First-principles data

Ag2PbGeS4 (space group Ama2); DFT (LDA); calculated electronic band gap 1.2 eV; vs observed: band gap 1.82 eV (absorption onset)
L10 PtZn, biaxially strained by -3.6% in the (001) plane; MACE-MPA-0 (machine-learned potential); strain energy 29.60 meV per atom; direction-averaged in-plane stress σ_ip (positive for tension) -9.391 GPa